Computed values

monoclinic ordered WS0.25Se1.75 in Pm, neutral V_Se (site 5 of 7), 24-atom supercell, referenced to the pure elements; r2SCAN+rVV10; defect formation energy: 3.4 eV
rhombohedral InGa2Al2Sb5 in R3m, (11-20) slab, 4.5 Å slab; LDA (remark: doubtful: it includes the strain energy of another functional's geometry); surface energy: 0.5 J/m^2
orthorhombic thorium diantimonide in Cmme, neutral V_Sb (5-fold site), +1.5% biaxial strain in the (110) plane, 24-atom supercell; PBEsol; mean radial shift ⟨Δr⟩ of the defect's first neighbours (negative if inward): 0.080 Å; largest displacement magnitude among host-lattice atoms: 0.106 Å
trigonal B2AlP2As in P3m1, (11-20) slab, 7.0 Å slab; PBEsol (remark: doubtful: it includes the strain energy of another functional's geometry); surface energy: 1.0 J/m^2
monoclinic ZnSnAsP in Cc; MACE-MPA-0+D3(BJ) (machine-learned potential); V/N: 24 A^3/atom
monoclinic Mg6Zn3CdO10 in Pm; SevenNet-0 (machine-learned potential); heat of formation: -2.1 eV per atom
Ge2N2O in Cmc21; r2SCAN; computed min. direct gap: 3.465 eV
WMoC2 in Pmm2, neutral C vacancy (next to 4 Mo and 2 W), 32-atom cell; PW91 (remark: doubtful); DOS near E_F (about ±0.4 eV): 0.261 states/eV per atom
orthorhombic Ag4In2SnSb in Pmm2; r2SCAN+rVV10; DOS near E_F (about ±0.4 eV): 0.358 states/eV per atom
orthorhombic boron nitride in Fmm2, free-standing 2D crystal, 1L nanosheet; HSE06@PBE; ionization potential (IP): 6.6 eV
zircon-type lutetium orthophosphate, (110) slab, 4.8 Å slab; PBE; computed E_g: 4.3 eV; vs measured: bulk LuPO4 (I41/amd): optical gap 8.6 eV (host exciton creation energy)
monoclinic AlIn5As6 in Cm, (010) slab, 19.1 Å slab; PBE (remark: doubtful: it includes the strain energy of another functional's geometry); surface energy: 0.5 J/m^2